With r2SCAN+D3(BJ), we obtain for PtSSe (C2/m) (-1.2% biaxial strain in the (100) plane) an average volume per atom of 20.9 Å3/atom. With r2SCAN meta-GGA, we obtain for NaAlSe2 (C2/c) (-0.8% biaxial strain in the (001) plane) an average volume per atom of 24.8 Å3/atom. Calculations on Sr<sub>5</sub>BaSSe<sub>3</sub>Te<sub>2</sub> (Cm, no. 8) ([100] axis strained uniaxially by -1.6%) with DFT (PBEsol) yield an average volume per atom of 31.8 Å3/atom. Calculations on Ca2CdTe2S (Immm) with SevenNet-0 (machine-learned potential) yield an average volume per atom of 29.0 Å3/atom. With HSE06 hybrid DFT, we obtain for Nb5Cu (Cmmm) an average volume per atom of 16.9 Å3/atom. With rev-vdW-DF2, we obtain for Pd<sub>2</sub>Si<sub>3</sub> (P6<sub>3</sub>/mmc, no. 194) ([0001] axis strained uniaxially by +1.2%) an average volume per atom of 16.2 Å3/atom. With HSEsol, we obtain for Mn2AlGe (I4mm) (+2% uniaxial strain along [110]) an average volume per atom of 13.0 Å3/atom. With DFT-LDA, we obtain for calcite-type MgCO<sub>3</sub> (at a pressure of 15 GPa) an average volume per atom of 8.1 Å3/atom. When MgCO3 (R-3c) at ambient pressure is measured, the volume is 9.30 Å³/atom (diffraction). With optB86b-vdW+U, we obtain for IrScSi<sub>3</sub> (I4mm, no. 107) an average volume per atom of 16.4 Å3/atom. Calculations on Ba<sub>2</sub>STe (R-3m, no. 166) with MS0 yield an average volume per atom of 38.3 Å3/atom. With BLYP, we obtain for HfSiC<sub>2</sub> (Pmc2<sub>1</sub>, no. 26) ((001) in-plane biaxial strain of -2.4%) an average volume per atom of 13.2 Å3/atom. Calculations on L12 Pd3Sn (Pm-3m) with HSE06 hybrid DFT yield an average volume per atom of 16.0 Å3/atom. When it is measured, the volume is 15.71 Å³/atom (diffraction).